Formula & Symmetry & Case & measured & Theory & Remark & Result \\
\hline
Ca2AlGeAs & P-1 & P substituting for As, 1 in 6 & - & evGW0@r²SCAN & - & theoretical width of the largest electronic gap close to EF 0.569 eV; theoretical HOMO-LUMO energy gap ΔEHL 0.569 eV \\
ordered Hf0.6Ti0.4S2 & - & phosphorus at the sulfur position (site 3 of 5) in a sheet, 1 in 20 & - & r²SCAN+D3(BJ) & - & theoretical width of the largest electronic gap close to EF 0.710 eV; theoretical HOMO-LUMO energy gap ΔEHL 0.000 eV \\
K2BaMnV2O8 & No. 164 & neutral potassium vacancy, 28-atom cell & - & HSE06 & - & theoretical width of the largest electronic gap close to EF 2.235 eV; theoretical HOMO-LUMO energy gap ΔEHL 2.235 eV; total magnetic moment per cell 9 μ_B; maximum site-projected spin moment 4.374 μ_B \\
SeS & No. 19 & chlorine at the selenium position (site 2 of 2), 1 in 16 & - & HSE06+D3(BJ) & doubtful & theoretical width of the largest electronic gap close to EF 1.260 eV \\
In3Al2PSb4 & No. 8 & - & - & HSE06 & - & theoretical width of the largest electronic gap close to EF 0.787 eV; theoretical HOMO-LUMO energy gap ΔEHL 0.787 eV \\
Sr8AuAs5 & No. 82 & neutral arsenic self-interstitial, 28-atom cell & - & r²SCAN+rVV10 & - & theoretical width of the largest electronic gap close to EF 1.193 eV; theoretical HOMO-LUMO energy gap ΔEHL 0.000 eV \\
Na2NiCrF7 & Imma & neutral Ni-on-Cr antisite, 44-atom cell & - & DD-RSH-CAM & not the ground state & theoretical width of the largest electronic gap close to EF 8.826 eV; theoretical HOMO-LUMO energy gap ΔEHL 0.646 eV; total magnetic moment per cell 18 μ_B; maximum site-projected spin moment 2.654 μ_B \\
Li2TaNbO6 & No. 146 & - & - & HSE06 & - & theoretical width of the largest electronic gap close to EF 5.148 eV; theoretical HOMO-LUMO energy gap ΔEHL 5.148 eV \\
KMgBi & No. 129 & neutral potassium vacancy, 24-atom cell & undoped KMgBi (P4/nmm): band gap = 0.02 eV (single crystal, 5.2 K, scanning tunnelling spectroscopy) & r²SCAN & - & theoretical width of the largest electronic gap close to EF 1.031 eV; theoretical HOMO-LUMO energy gap ΔEHL 0.000 eV \\
HfSn2SiO8 & Immm & neutral O vacancy (next to 1 Si and 2 Sn), 24-atom cell & - & ωB97X & - & theoretical width of the largest electronic gap close to EF 7.096 eV; theoretical HOMO-LUMO energy gap ΔEHL 7.096 eV \\
CaB2N4H16 & C2/m & Cd substituting for B, 1 in 6 & - & rVV10 & - & theoretical width of the largest electronic gap close to EF 2.809 eV; theoretical HOMO-LUMO energy gap ΔEHL 1.002 eV \\
ReO3-type WO3 & - & - & WO3 (phase not stated): band gap = 2.7 eV (indirect, approximate) & LDA & - & theoretical width of the largest electronic gap close to EF 0.540 eV; theoretical HOMO-LUMO energy gap ΔEHL 0.540 eV \\
tetragonal HfO2 & - & - & HfO2 (phase not stated): band gap = 5.68 eV & DSH & - & theoretical width of the largest electronic gap close to EF 7.404 eV; theoretical HOMO-LUMO energy gap ΔEHL 7.404 eV \\
Sc4InAlN6 & No. 25 & neutral nitrogen vacancy (site 2 of 6), 48-atom cell & - & HSE06 & - & theoretical width of the largest electronic gap close to EF 0.930 eV; theoretical HOMO-LUMO energy gap ΔEHL 0.000 eV \\
TiVRhGa & F-43m & - & - & HISS & - & theoretical width of the largest electronic gap close to EF 1.100 eV; theoretical HOMO-LUMO energy gap ΔEHL 1.100 eV; maximum site-projected spin moment 2.593 μ_B \\
LaSe2 & No. 28 & iodine at the selenium position (site 1 of 4), 1 in 16 & LaSe2 (P21/c): band gap = 1.06 eV (film, optical transmission) & HSE06 & - & theoretical width of the largest electronic gap close to EF 0.544 eV; theoretical HOMO-LUMO energy gap ΔEHL 0.000 eV \\
ordered BeS0.5Se0.5 & No. 115 & tellurium at the sulfur position, 1 in 16 & - & HSE12 & - & theoretical width of the largest electronic gap close to EF 3.602 eV; theoretical HOMO-LUMO energy gap ΔEHL 3.602 eV \\
Ag2HPS4 & No. 1 & - & - & GGA-PBEsol & - & theoretical width of the largest electronic gap close to EF 1.741 eV; theoretical HOMO-LUMO energy gap ΔEHL 1.741 eV \\
RbInW2O8 & No. 164 & vanadium at the tungsten position, 1 in 6 & - & HSE06 & - & theoretical width of the largest electronic gap close to EF 4.016 eV; theoretical HOMO-LUMO energy gap ΔEHL 1.519 eV; total magnetic moment per cell 1 μ_B; maximum site-projected spin moment 0.622 μ_B \\
CsYSnCl6 & No. 149 & selenium at the chlorine position, 16.7% Se & - & HSE06 & - & theoretical width of the largest electronic gap close to EF 2.783 eV; theoretical HOMO-LUMO energy gap ΔEHL 0.807 eV; total magnetic moment per cell 1 μ_B; maximum site-projected spin moment 0.252 μ_B \\
Ba2Ga4PSe7 & No. 3 & far pair & - & HISS & doubtful & theoretical width of the largest electronic gap close to EF 1.212 eV \\
Mg5MnS6 & No. 12 & - & - & LDA+U & - & theoretical width of the largest electronic gap close to EF 2.055 eV; theoretical HOMO-LUMO energy gap ΔEHL 2.055 eV \\
MgCdGe2P4 & No. 82 & zinc at the cadmium position, 1 in 5 & - & HSE06 & - & theoretical width of the largest electronic gap close to EF 2.157 eV; theoretical HOMO-LUMO energy gap ΔEHL 2.157 eV \\
LiYB4H16 & No. 111 & neutral hydrogen vacancy (site 2 of 3), 44-atom cell & - & RS-DDH & doubtful & theoretical width of the largest electronic gap close to EF 3.931 eV \\